C6H8N10 (P21/c): theory against experiment

Volume: expt.: 9.92 Å³/atom (100 K, diffraction) | calculated: r2SCAN+rVV10 9.4 Å³/atom; r2SCAN+D4 9.6 Å³/atom